CuCd2(PO4)2 (P-1): theory against experiment

### Volume
| source | value | notes |
|---|---|---|
| GGA-PBEsol | 12.64 Å³/atom | calculated |
| GGA-PBE | 13.28 Å³/atom | calculated |
| r2SCAN+D3(BJ)-ATM | 12.5 Å³/atom | calculated |
| r2SCAN meta-GGA | 12.64 Å³/atom | calculated |
| SevenNet-l3i5 (machine-learned potential) | 13.28 Å³/atom | calculated |
| r2SCAN+U | 12.63 Å³/atom | calculated |
| HSE06 hybrid DFT | 12.84 Å³/atom | calculated |
| lab | 12.51 Å³/atom | 295 K, diffraction |